DFT-HSE06 run on Ga₅AlP₄As₂ in P3m1, No. 156, uniaxial [112̄0] strain of +2%, laterally clamped (remark: without LO-TO splitting) finished: highest Γ-point phonon frequency = 473 cm^-1
DFT-r2SCAN run on Ga₃AlPSb₃ in Cm, No. 8, -1% (010) biaxial strain (remark: without LO-TO splitting) finished: highest Γ-point phonon frequency = 400 cm^-1
DFT-r2SCAN run on Ga in R-3m (remark: without LO-TO splitting) finished: highest Γ-point phonon frequency = 284 cm^-1 [observed: Ga (Cmce): highest zone-centre phonon = 246 cm⁻¹ (Raman scattering)]
DFT (LDA) run on 1T-hafnium(IV) selenide in P3̄m1, No. 164, uniaxial [11̄00] strain of +1.6%, laterally clamped (remark: without LO-TO splitting) finished: highest Γ-point phonon frequency = 217 cm^-1
vdW-DF3-opt2 run on Rb4TeSe in P4/mmm (remark: without LO-TO splitting) finished: highest Γ-point phonon frequency = 102 cm^-1
DFT-PBEsol run on wurtzite indium monoarsenide, +1% uniaxial deformation along [112̄0] (remark: without LO-TO splitting) finished: highest Γ-point phonon frequency = 212 cm^-1 [observed: InAs (P63mc): highest zone-centre phonon = 217.2 cm⁻¹ (nanostructure, 78 K, Raman scattering)]
DFT-PBEsol run on Pd₂AgZn in Fm3̄m, No. 225, 16 GPa (remark: without LO-TO splitting) finished: highest Γ-point phonon frequency = 244 cm^-1
DFT-HSE06 run on W₂V₃ in Fmmm, No. 69 (remark: without LO-TO splitting) finished: highest Γ-point phonon frequency = 300 cm^-1
DFT-PBEsol run on silver thioaluminate in P3m1, No. 156, +1.5% (112̄0) biaxial strain (remark: without LO-TO splitting) finished: highest Γ-point phonon frequency = 438 cm^-1
HSE06+D3(BJ) run on FeS in P4/nmm, +2% uniaxial strain along [100] (remark: without LO-TO splitting) finished: highest Γ-point phonon frequency = 464 cm^-1
MACE-MPA-0 (machine-learned potential) run on Zr₄AgSnC₂ in P6̄m2, No. 187 (remark: without LO-TO splitting) finished: highest Γ-point phonon frequency = 464 cm^-1
PET-OMAD-S+D3(BJ) (machine-learned potential) run on SrCaAg4S4 in C2/m, on the lattice of BaCaAg4S4 (remark: without LO-TO splitting) finished: highest Γ-point phonon frequency = 270 cm^-1
PET-MAD-S 1.6 (machine-learned potential) run on Y₂ZnAl₆ in C2/m, No. 12 (remark: without LO-TO splitting) finished: highest Γ-point phonon frequency = 349 cm^-1
r2SCAN+rVV10 run on HgGeS in P3m1, No. 156, +2.4% (0001) biaxial strain (remark: without LO-TO splitting) finished: highest Γ-point phonon frequency = 361 cm^-1
PET-OMAD-S (machine-learned potential) run on Pb₃CdS₂Se₂ in R3m, No. 160 (remark: without LO-TO splitting) finished: highest Γ-point phonon frequency = 219 cm^-1
SevenNet-0 (machine-learned potential) run on BaIrH₆ in R3̄m, No. 166 (remark: without LO-TO splitting) finished: highest Γ-point phonon frequency = 2156 cm^-1
HSE12s run on CaY₂AlO in P4/mmm, No. 123 (remark: without LO-TO splitting) finished: highest Γ-point phonon frequency = 403 cm^-1
EAM (force field) run on Pd₅Pt in P4/mmm, No. 123 (remark: without LO-TO splitting) finished: highest Γ-point phonon frequency = 209 cm^-1
DFT-r2SCAN run on RuAl₂ in Fddd, No. 70, 3 GPa (remark: without LO-TO splitting) finished: highest Γ-point phonon frequency = 486 cm^-1
PET-MAD-S 1.6 (machine-learned potential) run on PdSnF₆ in R3̄, No. 148, (0001) biaxial strain, ε_∥ = +1.5%, ε_⊥ = 0 (remark: without LO-TO splitting) finished: highest Γ-point phonon frequency = 524 cm^-1
DFT-PBEsol run on RbS₃Br in R3m, No. 160 (remark: without LO-TO splitting) finished: highest Γ-point phonon frequency = 516 cm^-1
DFT-PBEsol run on CoAu₂CuSn₂ in Immm, No. 71, +1.5% uniaxial deformation along [100] (remark: not the ground state; without LO-TO splitting) finished: highest Γ-point phonon frequency = 197 cm^-1
PET-MAD-S 1.6+D3(BJ) (machine-learned potential) run on MgHgZn2S4 in R3m, -1.2% biaxial strain in the (0001) plane (remark: without LO-TO splitting) finished: highest Γ-point phonon frequency = 397 cm^-1
DFT-r2SCAN run on β-copper aluminum dioxide (remark: without LO-TO splitting) finished: highest Γ-point phonon frequency = 830 cm^-1 [observed: CuAlO2 (delafossite, R-3m): highest zone-centre phonon = 767 cm⁻¹ (powder, Raman spectroscopy)]
DFT-r2SCAN run on SnGe₁₃ in I4̄m2, No. 119 (remark: without LO-TO splitting) finished: highest Γ-point phonon frequency = 289 cm^-1
MACE-MPA-0 (machine-learned potential) run on HfTiCu in P4/nmm, No. 129 (remark: without LO-TO splitting) finished: highest Γ-point phonon frequency = 262 cm^-1
DFT-PBEsol run on ScSbSe in P4/nmm, No. 129 (remark: without LO-TO splitting) finished: highest Γ-point phonon frequency = 256 cm^-1
DFT-PBEsol run on InGaAsSb in Pmm2, -4.5% uniaxial strain along [100] (remark: without LO-TO splitting) finished: highest Γ-point phonon frequency = 239 cm^-1
rVV10 run on ZrPt₃S₈ in P3̄m1, No. 164, lattice fixed to that of Hf₃ZrS₈ (remark: without LO-TO splitting) finished: highest Γ-point phonon frequency = 312 cm^-1
DFT-r2SCAN run on In₂GaP₃ in R3, No. 146 (remark: without LO-TO splitting) finished: highest Γ-point phonon frequency = 357 cm^-1
DFT-r2SCAN run on TiGeO₄ in I4̄m2, No. 119, lattice fixed to that of TiSnO₄ (remark: without LO-TO splitting) finished: highest Γ-point phonon frequency = 620 cm^-1
DFT-PBEsol run on Sc3Cu2Zn in P4/mmm (remark: without LO-TO splitting) finished: highest Γ-point phonon frequency = 234 cm^-1